First-principles data

Crystal & Space group & Theory & Cell volume per atom [Å^3/atom] & measured \\
\hline
NiAs-type NiTe & - & LDA & 18 & volume = 18.15 Å³/atom (diffraction) \\
Mg3As2 & C2/m, #12 & GGA-PBEsol & 21 & Mg3As2 (Pn-3m): volume = 22.70 Å³/atom (diffraction) \\
antifluorite Li2Te & Fm-3m, #225 & PET-MAD-S 1.6+D3(BJ) (machine-learned potential) & 22 & volume = 22.93 Å³/atom (diffraction) \\
ordered Ga0.5Al0.5N & R-3m, #166 & GGA-PBEsol & 9 & - \\